Computed values

An atomically thin sheet of HfTaTe4 (+1% biaxial strain in its plane) was studied in GGA-PBEsol, where its mean density of states in a window of roughly ±0.2 eV centred on E_F equals 0.502 states/eV per atom. TiMoN2 (P-3m1) (+0.5% biaxial strain in the (0001) plane) was studied in GGA-PBEsol (remark: doubtful), where its mean density of states in a window of roughly ±0.2 eV centred on E_F equals 0.274 states/eV per atom. Within GGA-PBEsol, TiAl3-type TaGa3 (+2% biaxial strain in the (001) plane) is found to have a mean density of states in a window of roughly ±0.2 eV centred on E_F of 0.228 states/eV per atom, a strain energy of 12.15 meV per atom and a mean in-plane stress σ_∥ (positive = tensile) of 5.895 GPa. ScNi2 (Fd-3m, #227) (+0.5% biaxial strain in the (001) plane) was studied in GGA-PBEsol, where its mean density of states in a window of roughly ±0.2 eV centred on E_F equals 0.719 states/eV per atom, its strain energy equals 0.384 meV per atom and its mean in-plane stress σ_∥ (positive = tensile) equals 1.012 GPa. Within r²SCAN, PbSrRu2O6 (Imm2) (on the lattice of BaSrRu2O6) is found to have a mean density of states in a window of roughly ±0.2 eV centred on E_F of 0.292 states/eV per atom, a spin polarisation near the Fermi level of -92.19 % and a largest local spin magnetic moment μ_spin of 1.450 μ_B. BaSrHgSb2 (P3m1, #156) was studied in LDA (remark: doubtful), where its mean density of states in a window of roughly ±0.2 eV centred on E_F equals 0.081 states/eV per atom. Ga2B2N3P (Pmm2, #25) was studied in vdW-DF-C09, where its mean density of states in a window of roughly ±0.2 eV centred on E_F equals 0.186 states/eV per atom. Within LDA, NbSTe (P-6m2, #187) is found to have a mean density of states in a window of roughly ±0.2 eV centred on E_F of 1.133 states/eV per atom. Within LDA, ZnPb2 (I4/mcm) (on the lattice of ZnIn2) is found to have a mean density of states in a window of roughly ±0.2 eV centred on E_F of 0.392 states/eV per atom. Within GGA-PBEsol, ordered Ag2Ge0.5Si0.5Sb2 (Amm2, #38) is found to have a mean density of states in a window of roughly ±0.2 eV centred on E_F of 0.341 states/eV per atom. Within vdW-DF-C09, ordered Hf0.5Zr0.5Ni3 (P-6m2, #187) (-1% biaxial strain in the (10-10) plane) is found to have a mean density of states in a window of roughly ±0.2 eV centred on E_F of 0.243 states/eV per atom. CsBiO3 (Pm-3m, #221) (-2.4% uniaxial strain along [001]) was studied in GGA-PBEsol (remark: doubtful), where its mean density of states in a window of roughly ±0.2 eV centred on E_F equals 0.594 states/eV per atom. PtCu3 (C2/m) (+2.25% shear strain between [100] and [010]) was studied in GGA-PBEsol, where its mean density of states in a window of roughly ±0.2 eV centred on E_F equals 0.361 states/eV per atom, its Fermi velocity averaged over the Fermi surface equals 6.731 10⁵ m/s, its strain energy equals 1.137 meV per atom and its σ_shear equals 1.316 GPa. ordered Ta0.5Nb0.5C (Pmm2, #25) (on the lattice of TaNbN2) was studied in LAK, where its mean density of states in a window of roughly ±0.2 eV centred on E_F equals 0.707 states/eV per atom. Experimentally, ZrN (Fm-3m) has a plasma energy of 8.07 eV (film, 295 K, Drude-Lorentz fit to published optical spectra). Within optB88-vdW, rock-salt zirconium nitride (at 8 GPa) is found to have a mean density of states in a window of roughly ±0.2 eV centred on E_F of 0.333 states/eV per atom, a Fermi velocity averaged over the Fermi surface of 10.17 10⁵ m/s, a direction-averaged Drude plasma frequency of 8.854 eV and a ρ × λ (directional average) of 6.588 10⁻¹⁶ Ω m². Within GGA-PBE, vanadium disilicide (I4/mmm, #139) is found to have a mean density of states in a window of roughly ±0.2 eV centred on E_F of 0.415 states/eV per atom and a Fermi velocity averaged over the Fermi surface of 4.928 10⁵ m/s. rock-salt indium nitride (Fm-3m, #225) (-0.75% biaxial strain in the (001) plane) was studied in GGA-PBE, where its mean density of states in a window of roughly ±0.2 eV centred on E_F equals 0.021 states/eV per atom, its strain energy equals 1.184 meV per atom and its mean in-plane stress σ_∥ (positive = tensile) equals -2.022 GPa. NbSbI (P3m1, #156) was studied in MS2, where its mean density of states in a window of roughly ±0.2 eV centred on E_F equals 0.833 states/eV per atom and its Fermi velocity averaged over the Fermi surface equals 3.544 10⁵ m/s. WMo3N4 (P-3m1) (+1.5% biaxial strain in the (0001) plane) was studied in optB88-vdW, where its mean density of states in a window of roughly ±0.2 eV centred on E_F equals 0.390 states/eV per atom. VGeSi (Fdd2, #43) (+0.75% uniaxial strain along [100]) was studied in LDA, where its mean density of states in a window of roughly ±0.2 eV centred on E_F equals 0.619 states/eV per atom. NiCu2Al3 (Fmm2, #42) was studied in GGA-PBEsol, where its mean density of states in a window of roughly ±0.2 eV centred on E_F equals 0.428 states/eV per atom. Within GGA-PBEsol, VW3CN3 (P3m1) (+2.25% shear strain between [11-20] and [1-100]) is found to have a mean density of states in a window of roughly ±0.2 eV centred on E_F of 0.432 states/eV per atom, a strain energy of 3.884 meV per atom and a σ_shear of 5.580 GPa. Within GGA-PBEsol, ordered Hf0.5Zr0.25Ti0.25N (R3m, #160) (+1.5% uniaxial strain along [11-20], other dimensions held) is found to have a mean density of states in a window of roughly ±0.2 eV centred on E_F of 0.320 states/eV per atom, a strain energy of 3.515 meV per atom and a uniaxial stress σ (positive in tension) of 7.020 GPa. ZrTaSi2 (P2_1/m, #11) (-2.4% uniaxial strain along [001]) was studied in GGA-PBEsol, where its mean density of states in a window of roughly ±0.2 eV centred on E_F equals 0.456 states/eV per atom, its strain energy equals 5.811 meV per atom and its uniaxial stress σ (positive in tension) equals -4.875 GPa.